DFT results

r2SCAN meta-GGA predicts that Li$_2$RhAl [F$\bar{4}$3m, No. 216] (+3.6% uniaxial strain along [110]) has a D$_{calc}$ of 4.436 g cm⁻³, a ⟨d$_{NN}$⟩ of 2.560 Å, a distance from lithium to the closest atom in its first coordination shell of 2.558 Å, a maximum distance from Li to its first-shell neighbors of 2.635 Å and an average lateral strain of -0.819 %.
DFT (PBEsol) gives YSc$_4$N$_5$ [I4/m, No. 87] (-1% biaxial strain in the (110) plane) an energy relative to the unstrained structure of 3.416 meV atom⁻¹ and a mean in-plane stress (negative in compression) of -4.699 GPa.
DFT (PBEsol) predicts that HfNbV$_2$O$_8$ [C2/m, No. 12] (no spin) has a calculated E$_{gap}$ of 0.00 eV.
PET-MAD-S 1.6+D3(BJ) (machine-learned potential) gives In$_4$TeSe$_2$S [P3m1, No. 156] a frequency of the lowest Γ-point optical mode (negative values denote imaginary frequencies) of 19.68 cm-1.
GFN1-xTB (tight binding) gives WMoS$_2$Se$_2$ [P3m1, No. 156] (+2.4% biaxial strain in the (0001) plane) an energy relative to the unstrained structure of 12.22 meV atom⁻¹ and a mean in-plane stress (negative in compression) of 4.283 GPa.
DFT (PBEsol) predicts that Cd$_4$HgTe$_5$ [I$\bar{4}$, No. 82] (+1% biaxial strain in the (001) plane) has a cell volume per atom of 34.4 A^3/atom.
DFT-LDA predicts that ZrS$_2$ [P$\bar{3}$m1, No. 164] has a calculated smallest direct gap of 1.260 eV.
GFN1-xTB (tight binding) predicts that SnSi3 [C2] has a cell volume per atom of 20.5 A^3/atom.
PBE+D3(BJ) gives TiSnS$_4$ [P$\bar{3}$m1, No. 164] (+0.8% biaxial strain in the (0001) plane) an energy relative to the unstrained structure of 1.025 meV atom⁻¹ and a mean in-plane stress (negative in compression) of 1.275 GPa.
DFT (PBEsol) predicts that TiNiSi$_2$ [P4/mmm, No. 123] (+1% biaxial strain in the (001) plane) has a (001) out-of-plane strain of -0.856 %.
DFT-LDA predicts that ScFeGe [P$\bar{6}$2m, No. 189] (on the lattice of ScRuGe) has a ⟨d$_{NN}$⟩ of 2.555 Å and a mean Fe-site bond distance (CN = 12) of 2.800 Å.
MACE-MPA-0 (machine-learned potential) predicts that TiHfCN [P4/mmm, No. 123] has a single-crystal elastic constant C44 of 163.8 GPa, a Hill-averaged Poisson ratio of 0.216, a v$_L$ (polycrystal) of 7.472 km s⁻¹, a polycrystalline shear wave velocity of 4.494 km s⁻¹ and a Θ$_D$ (elastic) of 665.1 K. As measured, TiHfCN (alloy, Fm-3m) has a Poisson's ratio of 0.21 (sound velocity).
SevenNet-l3i5 (machine-learned potential) gives In$_2$Ga$_3$AlSb$_6$ [Cm, No. 8] a frequency of the lowest Γ-point optical mode (negative values denote imaginary frequencies) of 30.51 cm-1.
DFT (PBEsol) gives In2GaAlO6 [P-6m2] (-2.25% biaxial strain in the (0001) plane) an energy relative to the unstrained structure of 13.07 meV atom⁻¹ and a mean in-plane stress (negative in compression) of -8.306 GPa.
SevenNet-0 (machine-learned potential) predicts that NiCuAl [P3m1, No. 156] has a Voigt–Reuss–Hill shear modulus of 38.47 GPa, a VRH Young's modulus of 104.9 GPa, a single-crystal elastic constant C11 of 155.5 GPa, a single-crystal elastic constant C12 of 111.2 GPa, a single-crystal elastic constant C13 of 98.84 GPa and a single-crystal elastic constant C33 of 233.2 GPa.
PBE+U gives Ba$_2$La$_2$Mn$_4$O$_{11}$ [Cmmm, No. 65] a cell volume per atom of 13.3 A^3/atom.
DFT (PBE) predicts that WAl$_4$ [Cm, No. 8] has a distance from tungsten to the closest atom in its first coordination shell of 2.556 Å and a maximum distance from W to its first-shell neighbors of 2.846 Å.
DFT (PBEsol) predicts that Li8HfO6 [R-3] (+2% biaxial strain in the (0001) plane, other dimensions held) has a calculated smallest direct gap of 5.085 eV.
DFT-LDA gives rutile (TiO$_2$) (+1.5% biaxial strain in the (110) plane) a cell parameter a of 4.576 Å, a c-axis length of 2.967 Å, a D$_{calc}$ of 4.270 g cm⁻³, a ⟨d$_{NN}$⟩ of 1.948 Å, a distance from oxygen to the closest atom in its first coordination shell of 1.939 Å and a maximum distance from O to its first-shell neighbors of 1.992 Å. In the lab, unstrained TiO2 (rutile, P42/mnm) shows a = 4.58 Å and a density of 4.25 g/cm³.
DFT-LDA predicts that In5Sc3N8 [P-42m] has a hole conductivity effective mass (directional harmonic mean) of 1.313 m0.
HSE06@PBE gives SiO$_2$ [C2, No. 5] (+1% biaxial strain in the (001) plane) a calculated smallest direct gap of 7.400 eV. Experiment gives unstrained SiO2 (P42/mnm) an optical gap of 8.75 eV (single crystal, 290 K, optical absorption threshold).
DFT (PBE) predicts that ZrTaSi$_2$ [P2$_1$/m, No. 11] (-1.6% uniaxial strain along [001]) has a D(E) averaged from about 0.2 eV below to about 0.2 eV above E$_F$ of 0.456 states/eV per atom, an energy relative to the unstrained structure of 2.371 meV atom⁻¹ and a longitudinal stress in uniaxial tension (+) or compression (−) of -2.984 GPa.
DFT-LDA gives SrMn$_2$As$_2$ [P$\bar{3}$m1, No. 164] (remark: not the ground state) a D(E) averaged from about 0.2 eV below to about 0.2 eV above E$_F$ of 0.779 states/eV per atom, a degree of spin polarisation around E$_F$ of 7.59 % and a largest atomic spin magnetic moment of 2.127 Bohr magnetons. Measurements on SrMn2As2 (trigonal CaAl2Si2-type, P-3m1) find an ordered moment of 3.6 μB (for Mn, neutron diffraction).
PET-MAD-S 1.6 (machine-learned potential) gives Al$_5$N$_2$Sb$_2$As [C2, No. 5] a bulk modulus B of 89 GPa.